DFT results

According to optB86b-vdW, tetragonal Ag₂Sr₃O₄Cl₂ (I4/mmm) has a density of 5.32 g/cm³, an energy above competing phases of -4 meV/atom and a states at Fermi level of 0.13 per eV per atom.
According to perturbation theory (r²SCAN), 2H-plumbous iodide (P-3m1) (temperature: 300, bands: hse06, carriers: electrons, doping: 19) has an electronic permittivity, as AMSET was given it of 5.7.
At the PBEsol, from the optical spectrum level, hexagonal Sr₂IrSiC₆ (P-6m2) (wavelength: 633, thickness: 10) shows a plasma energy of the free electrons of 4.45 eV.
According to r²SCAN, Li2TiH6 (P-62m) has a density of 1.82 g/cm³, an energy above competing phases of -13 meV/atom and a cohesive energy of 2.83 eV/atom.
At the r²SCAN level, orthorhombic TiNiSi (Pnma) shows a width of the hyperbolic range of photon energy of 0.00 eV, a chroma C* of 2, a lightness L* of 78, a redness a* of -1, a yellowness b* of 2 and a share of sunlight that a flat surface absorbs of 44 %.
At the r²SCAN, for the best-conducting or the mean polarisation level, LiGaAl (Cmcm) shows an energy of the lowest plasmon for the best-conducting or the mean polarisation of 14.04 eV.
At the r²SCAN level, trigonal Li₇Ge₂ (P-3m1) shows a volume of 15.1 Å³ per atom.
At the G0W0 from r²SCAN (with r²SCAN's spin-orbit coupling added) level, double perovskite Pb₂MgTeO₆ (R-3) shows a calculated excess of the least direct gap over the band gap by G0W0 with spin-orbit coupling of 0.02 eV.
At the PBEsol, fully quasi-harmonic level, LiHo2Al (Fm-3m) shows a mean linear thermal expansion at 300 K in the full quasi-harmonic approximation by PBEsol of 11.5 10⁻⁶/K.
At the r²SCAN+rVV10 level, tetragonal TlTe₂ (I4/mmm) (wavelength: 633, thickness: 10) shows a least plasma energy over polarisations of 0.44 eV, a width of the clear window above the lowest plasmon of 0.00 eV, a reflectance at 633 nm of 72 %, a plasmonic quality −ε1/ε2 at 633 nm of 2.69, a lightness L* of 87 and a redness a* of -6.
At the rev-vdW-DF2 level, monoclinic AgBi(IO₃)₄ (Cc) shows a formation energy of -0.54 eV per atom.
At the r²SCAN level, orthorhombic CsLuCdTe₃ (Cmcm) shows a magnetic moment of 0.00 μB per atom.
According to r²SCAN, tetragonal SrPd₂Si₂ (P4/nmm) has a formation energy of -0.73 eV per atom.
According to r²SCAN, KPH2 (Imm2) has an electronic permittivity of 3.07, a lowest optical vibration at Γ of 107 cm⁻¹, a highest vibration at Γ, with the longitudinal shift of 2344 cm⁻¹ and a mean frequency of the polar vibrations of 122 cm⁻¹.
According to r²SCAN, rhombohedral barium hexafluoronickelate(IV) (R-3) has a volume of 13.2 Å³ per atom.
According to r²SCAN+rVV10, MgSn2F6 (P3m1) has a formation energy of -2.89 eV per atom.
At the r²SCAN level, tetragonal TaVRu (I4mm) (remark: the magnetic order is undecided) shows a magnetic moment of 0.00 μB per atom.
According to GGA-PBEsol, KBe2Sb2 (I4/mmm) has a phonon-limited resistivity at 300 K of 33.0 μΩ cm.
According to r²SCAN+rVV10, monoclinic Cd₈Te₇Cl₂ (Cm) has a hole mass in the heaviest direction of 5.64 mₑ, a holes' distance to the next band at their edge of 0.06 eV, an electrons' least distance to the next band, among the states near their edge of 0.89 eV, a holes' least distance to the next band, among the states near their edge of 0.05 eV, a distance from the electrons' edge to the other spin's of 0.00 eV and a distance from the holes' edge to the other spin's of 0.00 eV.
At the r²SCAN level, orthorhombic Cs₂PbSe₃ (Cmce) shows a magnetic moment of 0.00 μB per atom.
At the HSE level, monoclinic Li₂PtP₂ (P2₁/c) shows a calculated band gap of 0.00 eV.
According to r²SCAN, La3B2N3 (P2/m) has a density of 6.27 g/cm³ and a states at Fermi level of 0.20 per eV per atom.
According to Boltzmann equation in r²SCAN, Nb3SbS6 (Cm) (temperature: 300) has a mean lattice thermal conductivity at 300 K by the Boltzmann equation in r2SCAN of 7.46 W/(m K) and a share of the lattice thermal conductivity that is tunnelling between modes at 300 K by the Boltzmann equation in r2SCAN of 2 %.
At the r²SCAN+rVV10 level, orthorhombic Mo₃Se₂S₄ (Amm2) shows a calculated Kane energy of the transition across the least direct gap of 2.40 eV.
At the r²SCAN+rVV10 level, Sb2O3 (Cmc21) shows a density of 5.63 g/cm³, an energy above competing phases of 20 meV/atom and a cohesive energy of 4.26 eV/atom. In experiments on Sb2O3 (phase not stated), the density is 5.67 g/cm³ (powder, white pigment, printed as relative density) and the cohesive energy is 4.14 eV per atom (heats of formation).
According to r²SCAN, triclinic zinc metavanadate (P-1) has a magnetic moment of 0.00 μB per atom.
According to r²SCAN+rVV10, tetragonal aluminium thiophosphate (P-42c) has a highest vibration at Γ, without the longitudinal shift of 597 cm⁻¹, a strongest Raman line between 120 and 400 cm⁻¹ of 145 cm⁻¹, a scattering efficiency of the strongest Raman line between 120 and 400 cm⁻¹ of 502.6 10⁻⁹ per cm and steradian, a scattering efficiency of all the Raman lines between 120 and 400 cm⁻¹, longitudinal ones aside of 1226.7 10⁻⁹ per cm and steradian and a share of the strongest Raman line between 120 and 400 cm⁻¹ in the spectrum's area of 21 %.
At the r²SCAN level, epsilon-dititanium nitride shows a highest vibration at Γ, without the longitudinal shift of 643 cm⁻¹, a lowest optical vibration of 81 cm⁻¹ and a root-mean-square frequency of the vibrations of 393 cm⁻¹.
At the r²SCAN+rVV10 level, LiAtCl6 (R-3) shows a density of 3.56 g/cm³ and an energy above competing phases of -35 meV/atom.
According to self-consistent phonons (a learned potential corrected by PBEsol, on DFT's structure as the potential relaxed it when warm), LiI (P63/mmc) (temperature: 300) has a lowest static frequency in the superlattice at 300 K by SCPH in a potential corrected to PBEsol of 17 cm⁻¹, a static frequency of the softest mode that doubles the cell at 300 K by SCPH in a potential corrected to PBEsol of 17 cm⁻¹, a static frequency of the lowest optical mode at Γ at 300 K by SCPH in a potential corrected to PBEsol of 30 cm⁻¹, an anharmonicity σ at 300 K by SCPH as relaxed by a learned potential corrected to PBEsol of 0.45, a volume at 300 K by SCPH in a potential corrected to PBEsol of 26.81 Å³ per atom and a vibrational free energy at 300 K by SCPH in a potential corrected to PBEsol of -46.6 meV per atom. Experimentally, LiI (Fm-3m) has a volume of 27.00 Å³/atom (diffraction).
According to phonons alone in r²SCAN, at 300 K, rhombohedral CaLuTe₂ (R-3m) has a mean free path of electrons at 300 K in r2SCAN of 6.9 nm.
According to r²SCAN, β-platinic oxide has a calculated band gap of 0.83 eV. In the lab, PtO2 (P-3m1) shows a band gap of 1.8 eV (nanostructure, quoted from Jin et al.).